Calculated properties

- rhombohedral Ba3 Nb2 O8 (space group R-3, No. 148), non-spin-polarized: r²SCAN calculated band gap 5.30 eV
- Sr2PaO4 (space group Pbam): HSE06 calculated band gap 1.20 eV
- monoclinic O48 Ru1 Si16 W7 (space group C2, No. 5): HSE06 calculated band gap 1.15 eV
- AgGaTe2 (space group I-42d): HSE06 calculated band gap 1.23 eV [expt.: band gap = 1.15 eV]